Computed values

At the r²SCAN level, 6H-strontium manganite shows a largest site-resolved magnetic moment of 2.39 Bohr magnetons, a saturation magnetization of 0.00 T and a ferromagnetic stabilization energy relative to the lowest competing magnetic order of -97 meV per magnetic atom. Experiment gives SrMnO3 (cubic, Pm-3m) an ordered moment of 2.6 μB (for Mn, 77 K).
According to r²SCAN, NdCo2Ge2 (I4/mmm) (remark: 4f moments left out) has a largest site-resolved magnetic moment of 1.10 Bohr magnetons, a saturation magnetization of 0.00 T, a modulus of the electron spin polarization P(EF) of 0.00 % and a ferromagnetic stabilization energy relative to the lowest competing magnetic order of -32 meV per magnetic atom.
According to r²SCAN, La2AlGe2 (C2/c) has a largest site-resolved magnetic moment of 0.12 Bohr magnetons, a saturation magnetization of 0.06 T, a modulus of the electron spin polarization P(EF) of 10 % and a ferromagnetic stabilization energy relative to the lowest competing magnetic order of 7 meV per magnetic atom.
According to r²SCAN, AgCr2Te4 (Fd-3m) has a largest site-resolved magnetic moment of 3.14 Bohr magnetons, a saturation magnetization of 0.35 T, a modulus of the electron spin polarization P(EF) of 24 % and a ferromagnetic stabilization energy relative to the lowest competing magnetic order of 35 meV per magnetic atom.
According to r²SCAN, SmGa (Cmcm) (remark: 4f moments left out) has a largest site-resolved magnetic moment of 0.10 Bohr magnetons, a saturation magnetization of 0.07 T, a modulus of the electron spin polarization P(EF) of 37 % and a ferromagnetic stabilization energy relative to the lowest competing magnetic order of 8 meV per magnetic atom.
At the r²SCAN level, Zn4CrSn3P16O48 (P1) (remark: the magnetic order is undecided) shows a largest site-resolved magnetic moment of 3.12 Bohr magnetons, a saturation magnetization of 0.05 T and a ferromagnetic stabilization energy relative to the lowest competing magnetic order of 0.0 meV per magnetic atom.
At the r²SCAN level, Dy5Zn3 (P4/mmm) (remark: 4f moments left out; the magnetic order is undecided) shows a largest site-resolved magnetic moment of 0.14 Bohr magnetons, a saturation magnetization of 0.07 T, a modulus of the electron spin polarization P(EF) of 0.00 % and a ferromagnetic stabilization energy relative to the lowest competing magnetic order of 2 meV per magnetic atom.
According to r²SCAN+U+rVV10, Cu2MoO4(SeO3) (P21/c) has a largest site-resolved magnetic moment of 0.73 Bohr magnetons, a saturation magnetization of 0.00 T and a ferromagnetic stabilization energy relative to the lowest competing magnetic order of -7 meV per magnetic atom.
At the r²SCAN level, Cr7OsN16 (Pm) shows a largest site-resolved magnetic moment of 1.24 Bohr magnetons, a saturation magnetization of 0.02 T and a modulus of the electron spin polarization P(EF) of 0.00 %.
At the r²SCAN+U level, NaV2O4 (C2/c) (remark: the magnetic order is undecided) shows a largest site-resolved magnetic moment of 1.17 Bohr magnetons, a saturation magnetization of 0.42 T and a ferromagnetic stabilization energy relative to the lowest competing magnetic order of 0.0 meV per magnetic atom.
At the r²SCAN+rVV10 level, NiSnCl6 (P-31c) shows a largest site-resolved magnetic moment of 1.60 Bohr magnetons, a saturation magnetization of 0.00 T and a ferromagnetic stabilization energy relative to the lowest competing magnetic order of -1 meV per magnetic atom.
According to r²SCAN, Ti3CrCo2 (Cmmm) has a largest site-resolved magnetic moment of 1.61 Bohr magnetons, a saturation magnetization of 0.31 T, a modulus of the electron spin polarization P(EF) of 13 % and a ferromagnetic stabilization energy relative to the lowest competing magnetic order of 18 meV per magnetic atom.
According to r²SCAN+U, β-sodium ferrite has a largest site-resolved magnetic moment of 3.70 Bohr magnetons, a saturation magnetization of 0.00 T and a ferromagnetic stabilization energy relative to the lowest competing magnetic order of -281.6 meV per magnetic atom. When NaFeO2 (Pna21) is measured, the ordered moment is 4.2 μB (β, for Fe, 290 K). When NaFeO2 (R-3m) is measured, the saturation moment per atom is 1.25 μB (in a saturating field, pulsed-field magnetization to 25 T).
According to r²SCAN, Cr3Al2B2 (Cmmm) has a largest site-resolved magnetic moment of 3.17 Bohr magnetons, a saturation magnetization of 0.00 T, a modulus of the electron spin polarization P(EF) of 0.00 % and a ferromagnetic stabilization energy relative to the lowest competing magnetic order of -68 meV per magnetic atom.
At the r²SCAN level, BiTi8O7 (Cmmm) (remark: the magnetic order is undecided) shows a largest site-resolved magnetic moment of 0.29 Bohr magnetons, a saturation magnetization of 0.05 T, a modulus of the electron spin polarization P(EF) of 26 % and a ferromagnetic stabilization energy relative to the lowest competing magnetic order of 1 meV per magnetic atom.
At the r²SCAN level, Ti2MnFe3 (P63/mmc) shows a largest site-resolved magnetic moment of 2.87 Bohr magnetons, a saturation magnetization of 1.00 T and a modulus of the electron spin polarization P(EF) of 32 %.
According to r²SCAN, AgZn18W17N36 (P-6m2) (remark: the magnetic order is undecided) has a largest site-resolved magnetic moment of 0.10 Bohr magnetons and a saturation magnetization of 0.02 T.
At the HSE level, β-VTeO4 (P21/c) (remark: the magnetic order is undecided) shows a largest site-resolved magnetic moment of 0.69 Bohr magnetons, a saturation magnetization of 0.14 T and a ferromagnetic stabilization energy relative to the lowest competing magnetic order of 0.0 meV per magnetic atom.
According to r²SCANh, WAl31Bi16P16 (C2) (remark: the magnetic order is undecided) has a largest site-resolved magnetic moment of 0.57 Bohr magnetons and a saturation magnetization of 0.01 T.
According to HSE, CaVO2 (R-3m) has a largest site-resolved magnetic moment of 2.21 Bohr magnetons, a saturation magnetization of 0.00 T and a ferromagnetic stabilization energy relative to the lowest competing magnetic order of -131 meV per magnetic atom.
According to r²SCAN, Li3Nb4VO12 (P1) has a largest site-resolved magnetic moment of 1.84 Bohr magnetons, a saturation magnetization of 0.11 T, a modulus of the electron spin polarization P(EF) of 83 % and a ferromagnetic stabilization energy relative to the lowest competing magnetic order of 6 meV per magnetic atom.
According to r²SCAN, GdPd2Ga (Pnma) (remark: the magnetic order is undecided) has a largest site-resolved magnetic moment of 7.09 Bohr magnetons, a saturation magnetization of 0.00 T, a modulus of the electron spin polarization P(EF) of 0.00 % and a ferromagnetic stabilization energy relative to the lowest competing magnetic order of 0.0 meV per magnetic atom.
According to r²SCAN+rVV10, RhPd5 (P4/mmm) has a largest site-resolved magnetic moment of 1.29 Bohr magnetons, a saturation magnetization of 0.45 T, a modulus of the electron spin polarization P(EF) of 56 % and a ferromagnetic stabilization energy relative to the lowest competing magnetic order of 38 meV per magnetic atom.
At the r²SCAN level, Na2PbNiO4 (P2/m) shows a largest site-resolved magnetic moment of 1.65 Bohr magnetons, a saturation magnetization of 0.00 T and a ferromagnetic stabilization energy relative to the lowest competing magnetic order of -5 meV per magnetic atom.
At the r²SCAN level, Ti3SiN (P4/mmm) shows a largest site-resolved magnetic moment of 0.20 Bohr magnetons, a saturation magnetization of 0.04 T and a modulus of the electron spin polarization P(EF) of 10 %.
According to r²SCAN, LaCo2GeC (Cmcm) has a largest site-resolved magnetic moment of 0.76 Bohr magnetons, a saturation magnetization of 0.00 T, a modulus of the electron spin polarization P(EF) of 0.00 % and a ferromagnetic stabilization energy relative to the lowest competing magnetic order of -14 meV per magnetic atom.
At the r²SCANh level, Li4Ni2Fe5O12 (P21) (remark: the magnetic order is undecided) shows a largest site-resolved magnetic moment of 3.95 Bohr magnetons, a saturation magnetization of 0.44 T and a ferromagnetic stabilization energy relative to the lowest competing magnetic order of -100 meV per magnetic atom.
At the PBE0 level, Hf12Sn3TcO32 (C2) (remark: the magnetic order is undecided) shows a largest site-resolved magnetic moment of 1.80 Bohr magnetons and a saturation magnetization of 0.06 T.
At the r²SCAN+U level, Sc2V3O8 (P-1) shows a largest site-resolved magnetic moment of 1.48 Bohr magnetons, a saturation magnetization of 0.00 T and a ferromagnetic stabilization energy relative to the lowest competing magnetic order of -15 meV per magnetic atom.
At the r²SCAN+U level, FeCr8Mo7F48 (R-3) shows a largest site-resolved magnetic moment of 4.11 Bohr magnetons, a saturation magnetization of 0.03 T and a ferromagnetic stabilization energy relative to the lowest competing magnetic order of -11 meV per magnetic atom.
At the r²SCAN level, Ba2Ru3O8 (C2/m) shows a largest site-resolved magnetic moment of 1.01 Bohr magnetons and a saturation magnetization of 0.00 T.
According to r²SCAN+rVV10, PtGa3(NO2)4(NO3)16 (C2) (remark: the magnetic order is undecided) has a largest site-resolved magnetic moment of 1.60 Bohr magnetons, a saturation magnetization of 0.04 T and a ferromagnetic stabilization energy relative to the lowest competing magnetic order of 0.0 meV per magnetic atom.